Calculations on Mo2Se8VW (space group Pm, #6) with PBE+D3(BJ) yield a volume of 19.6 Å³ per atom. With PBEsol, we obtain for Cu2NiSn (space group Pmmn, #59) (biaxial ε∥ = +1.5%, (001) plane) a volume of 13.4 Å³ per atom. Experiment gives unstrained Cu2NiSn (Fm-3m) a volume of 13.26 Å³/atom (diffraction). With PBE+D3(BJ), we obtain for Al2PAs (space group R3m) (+1.5% biaxial strain in the (0001) plane) a volume of 22.0 Å³ per atom. With rVV10, we obtain for CdSe2Sn (space group P-6m2, #187) (at p = 6 GPa) a volume of 28.2 Å³ per atom. With PBEsol, we obtain for CSi9 (space group I-4, #82) a volume of 17.6 Å³ per atom. Calculations on fluorite cadmium(II) fluoride (space group Fm-3m, #225) with PET-OMat-S (machine-learned potential) yield a volume of 13.8 Å³ per atom. In experiments on it, the volume is 13.03 Å³/atom (diffraction). With PET-OMat-S (machine-learned potential), we obtain for CoNi2Sn6 (space group Immm) a volume of 20.3 Å³ per atom. With PBE, we obtain for gold a volume of 18.2 Å³ per atom. As measured, it has a volume of 16.88 Å³/atom (293 K, diffraction).